Hf3Ti2N5 in C2/m by PET-MAD-S 1.6 (machine-learned potential) (remark: without LO-TO splitting) => highest phonon wavenumber at q = 0 (without LO–TO splitting) 569 cm⁻¹
WMoC in P3m1 by PET-MAD-S 1.6 (machine-learned potential) (remark: without LO-TO splitting) => highest phonon wavenumber at q = 0 (without LO–TO splitting) 613 cm⁻¹
GaAlS₃ in C2/m by PET-OMAD-S (machine-learned potential) (remark: without LO-TO splitting) => highest phonon wavenumber at q = 0 (without LO–TO splitting) 400 cm⁻¹
Mg2CdHgTe4 in Cm by PET-OMat-S (machine-learned potential) (remark: without LO-TO splitting) => highest phonon wavenumber at q = 0 (without LO–TO splitting) 247 cm⁻¹
ZnSnAs₂ in P3m1 by PET-MAD-S 1.6 (machine-learned potential) (remark: without LO-TO splitting) => highest phonon wavenumber at q = 0 (without LO–TO splitting) 239 cm⁻¹
Na₃Cl₂Br in P6̄m2 by DFT-PBE (remark: without LO-TO splitting) => highest phonon wavenumber at q = 0 (without LO–TO splitting) 233 cm⁻¹
YSc₅N₆ in C2/m by DFT-PBE (remark: without LO-TO splitting) => highest phonon wavenumber at q = 0 (without LO–TO splitting) 630 cm⁻¹
Al₂CTe in R3m by SevenNet-l3i5 (machine-learned potential) (remark: without LO-TO splitting) => highest phonon wavenumber at q = 0 (without LO–TO splitting) 623 cm⁻¹
Hg₂Zn₃S₄Se in Imm2 by Stillinger-Weber (force field) (remark: without LO-TO splitting) => highest phonon wavenumber at q = 0 (without LO–TO splitting) 446 cm⁻¹
BiSbSe₂Te in R3m by PET-OMAD-S+D3(BJ) (machine-learned potential) (remark: without LO-TO splitting) => highest phonon wavenumber at q = 0 (without LO–TO splitting) 183 cm⁻¹; vs experiment: highest zone-centre phonon 186.6 cm⁻¹ (5 K, polarised Raman scattering)
Ta₂NbRu₃ in P4/mmm by PET-OMat-S (machine-learned potential) (remark: without LO-TO splitting) => highest phonon wavenumber at q = 0 (without LO–TO splitting) 191 cm⁻¹
MnZnCl₄ in C2/m by rVV10 (remark: without LO-TO splitting) => highest phonon wavenumber at q = 0 (without LO–TO splitting) 246 cm⁻¹
Ba2LaSbO6 in C2/m by PBE+D3(BJ) (remark: without LO-TO splitting) => highest phonon wavenumber at q = 0 (without LO–TO splitting) 680 cm⁻¹
Ca3GaAl2Sb in Imm2 by SevenNet-l3i5 (machine-learned potential) (remark: without LO-TO splitting) => highest phonon wavenumber at q = 0 (without LO–TO splitting) 347 cm⁻¹
MnFeCo in P3m1 by MEAM (force field) (remark: without LO-TO splitting) => highest phonon wavenumber at q = 0 (without LO–TO splitting) 259 cm⁻¹
MgCu₂TiO₄ in C2/m by MACE-MPA-0 (machine-learned potential) (remark: without LO-TO splitting) => highest phonon wavenumber at q = 0 (without LO–TO splitting) 699 cm⁻¹
Bi₂Sb₄Te₉ in Cm by MACE-MPA-0+D3(BJ) (machine-learned potential) (remark: without LO-TO splitting) => highest phonon wavenumber at q = 0 (without LO–TO splitting) 171 cm⁻¹
TaNbC in P3m1 by PET-OMAD-S (machine-learned potential) (remark: without LO-TO splitting) => highest phonon wavenumber at q = 0 (without LO–TO splitting) 648 cm⁻¹
FeNiZnSn in P4mm by DFT-PBE (remark: without LO-TO splitting) => highest phonon wavenumber at q = 0 (without LO–TO splitting) 208 cm⁻¹
Si5C2Ge3 in Cm by MACE-MPA-0 (machine-learned potential) (remark: without LO-TO splitting) => highest phonon wavenumber at q = 0 (without LO–TO splitting) 554 cm⁻¹
Ge₂SbAuTe₅ in P3m1 by DFT-PBE (remark: without LO-TO splitting) => highest phonon wavenumber at q = 0 (without LO–TO splitting) 157 cm⁻¹
ScSbSe2Te in R3m by MACE-MPA-0+D3(BJ) (machine-learned potential) (remark: without LO-TO splitting) => highest phonon wavenumber at q = 0 (without LO–TO splitting) 237 cm⁻¹
Nb₂WCrN₂ in P4mm by DFT-PBE (remark: without LO-TO splitting) => highest phonon wavenumber at q = 0 (without LO–TO splitting) 573 cm⁻¹
PdNiSi₂ in Pmn2₁ by SevenNet-0 (machine-learned potential) (remark: doubtful: it relaxed to a cell whose proportions differ from the given one's by over 8%; without LO-TO splitting) => highest phonon wavenumber at q = 0 (without LO–TO splitting) 372 cm⁻¹